Simulation summary

[DFT-PBE] hexagonal CrSi2, -0.75% (0001) biaxial strain: mean atomic volume = 11.8 Å^3/atom [measured: unstrained CrSi2 (P6422): volume = 12.02 Å³/atom (diffraction)]